K2CdO2 [Pbcn, No. 60], strontium dopant on a potassium site (Sr(K)), sublattice concentration 1/16 by HSE06 → calculated widest band gap in the vicinity of the Fermi level 2.414 eV, calculated energy of the lowest unoccupied state relative to the highest occupied state 0.000 eV
3R-CuInO2, niobium dopant on an indium site (Nb(In)), doped with 14.3% niobium by HSE06 (remark: doubtful: the moment doesn't fit the electron count, so bands are partly filled on this k-mesh) → calculated widest band gap in the vicinity of the Fermi level 1.058 eV, calculated energy of the lowest unoccupied state relative to the highest occupied state 0.000 eV, M_tot per cell 1.5 μB, max. atomic spin moment ms 0.871 μB
Rb2AsH [Cmcm, No. 63], strontium dopant on a rubidium site (Sr(Rb)), sublattice concentration 1/16 by DD-RSH-CAM (remark: doubtful) → calculated widest band gap in the vicinity of the Fermi level 1.330 eV, M_tot per cell 1 μB
Ba2BO3Br [P-3m1, No. 164], aluminum dopant on a boron site (Al(B)), sublattice concentration 1/6 by GW (G0W0 from r²SCAN) → calculated widest band gap in the vicinity of the Fermi level 4.869 eV, calculated energy of the lowest unoccupied state relative to the highest occupied state 4.869 eV
Ga6Al2P3As5 [Pm, No. 6] by revTPSS → calculated widest band gap in the vicinity of the Fermi level 1.224 eV, calculated energy of the lowest unoccupied state relative to the highest occupied state 1.224 eV
K2NiF4-type Sr2TiO4 by DD-RSH-CAM → calculated widest band gap in the vicinity of the Fermi level 4.915 eV, calculated energy of the lowest unoccupied state relative to the highest occupied state 4.915 eV; vs experiment: band gap = 3.33 eV (Ruddlesden-Popper n=1 layered perovskite, tetragonal, powder, UV-Vis diffuse reflectance)
cubic boron phosphide, copper dopant on a boron site, substituted fraction x = 1/27 by DD-RSH-CAM (remark: doubtful: the moment doesn't fit the electron count, so bands are partly filled on this k-mesh) → calculated widest band gap in the vicinity of the Fermi level 0.740 eV, calculated energy of the lowest unoccupied state relative to the highest occupied state 0.000 eV, M_tot per cell 0.750 μB, max. atomic spin moment ms 0.132 μB; vs experiment: undoped BP (F-43m): band gap = 2.1 eV (indirect)
BaHSI [P63mc, No. 186], calcium dopant on a barium site (Ca(Ba)), sublattice concentration 1/8 by WC → calculated widest band gap in the vicinity of the Fermi level 3.728 eV, calculated energy of the lowest unoccupied state relative to the highest occupied state 3.728 eV
Ba3MoO6 [R-3, No. 148], niobium dopant on a molybdenum site (Nb(Mo)) (site 2 of 2), sublattice concentration 1/4 by r²SCAN → calculated widest band gap in the vicinity of the Fermi level 2.788 eV, calculated energy of the lowest unoccupied state relative to the highest occupied state 0.000 eV
Rb2CuTaS4 [Fddd, No. 70], neutral rubidium vacancy (V(Rb)), 32-atom simulation cell by r²SCAN → calculated widest band gap in the vicinity of the Fermi level 2.570 eV, calculated energy of the lowest unoccupied state relative to the highest occupied state 0.000 eV
Ca2LaTaN4 [Pmn21, No. 31] by DD-r²SCANH → calculated widest band gap in the vicinity of the Fermi level 3.707 eV, calculated energy of the lowest unoccupied state relative to the highest occupied state 3.707 eV
RbTlClBr [P4/mmm, No. 123], neutral antisite chlorine on the bromine sublattice (Cl(Br)), 32-atom simulation cell by AM05 → calculated widest band gap in the vicinity of the Fermi level 2.944 eV, calculated energy of the lowest unoccupied state relative to the highest occupied state 2.944 eV